DFT results

Q: What does PBE give for V4Co2Ni2SiGe3 [Fmm2]?
A: The magnetization M is 0.15 Bohr magnetons per atom.

Task: estimate the rev-vdW-DF2 result for Mo2Se3Te [P3m1].
Answer: unit cell dimension a 3.361 Å and c-axis length 13.29 Å

Q: What does PBEsol give for Ba2Ag4HfZrO8 [P-1]?
A: The density ρ is 6.468 g/cm³, the mean nearest-neighbour distance is 2.102 Å, the unit cell dimension a is 6.476 Å, the unit-cell parameter b is 6.835 Å, the c-axis length is 7.534 Å and the average distance from Hf to its 6 nearest neighbors is 2.109 Å.

Q: What does PBE give for the (100) PtPdSn8 surface [C222] (6.5 Å film)?
A: The mean nearest-neighbour distance is 2.780 Å, the slab thickness between the outermost nuclei is 4.329 Å and the shortest interatomic distance is 2.709 Å.

Q: What does r2SCANh give for a neutral Cd monovacancy in zinc-blende CdO (32-atom cell)?
A: The computed widest DOS gap near the Fermi level EF is 0.422 eV, the computed energy gap between occupied and unoccupied states is 0.000 eV, the total spin moment per cell is 2 μB and the max. atomic spin moment ms is 0.348 μB.
Measurements on undoped CdO (Fm-3m) find an optical gap of 2.5 eV (direct).

Task: estimate the PBE result for Ba4ZrSnTi2O12 [Pmm2] (remark: doubtful: it includes the strain energy of another functional's geometry).
Answer: excess enthalpy over a mechanical mixture of Amm2 Ba2SnTiO6 and Amm2 Ba2ZrTiO6 -12.20 meV/atom

Task: estimate the PBE result for MgZn2HgSe4 [Pmm2].
Answer: mean atomic volume 26.1 Å3/atom

Task: estimate the PBE+D3(BJ) result for 6H-PbI2 [P3m1].
Answer: unit cell dimension a 4.555 Å, c-axis length 20.99 Å, density ρ 6.088 g/cm³, mean nearest-neighbour distance 3.239 Å and mean interlayer distance 6.998 Å
In the lab, PbI2 (P3m1) shows a = 4.557, c = 20.937 Å (diffraction). In the lab, PbI2 (P-3m1) shows a density of 6.12 g/cm³ (specific gravity).

Q: What does PBEsol+U give for the (010) ScCu2InO4 surface [C2/m] (8.1 Å film)?
A: The electron affinity χ is 3.56 eV.

Task: estimate the PBE result for AlGaS3 [R3c].
Answer: computed VBM–CBM gap 1.41 eV

Q: What does SevenNet-l3i5 (machine-learned potential) give for C1b NiMnSb?
A: The mean atomic volume is 17.1 Å3/atom.
In experiments on NiMnSb (F-43m), the volume is 17.29 Å³/atom (diffraction).

Task: estimate the PBEsol result for AgInAsCl [P3m1].
Answer: compression modulus 43 GPa

Task: estimate the PBE result for Rb2FCl [P4/mbm].
Answer: enthalpy of formation -2.23 eV atom⁻¹

Task: estimate the PBE+D3 result for GePb3C3Sn [Cm] (remark: doubtful: it includes the strain energy of another functional's geometry).
Answer: enthalpy of formation 1.14 eV atom⁻¹

Task: estimate the r2SCAN+D3(BJ) result for Ge replacing As (site 5 of 6) in GaB5As6 [Cm] (1 in 18).
Answer: substitution energy E_sub 0.72 eV

Task: estimate the PBEsol result for antifluorite Be2B [Fm-3m].
Answer: mean atomic volume 7.9 Å3/atom
Experimentally, it has a volume of 8.49 Å³/atom (diffraction).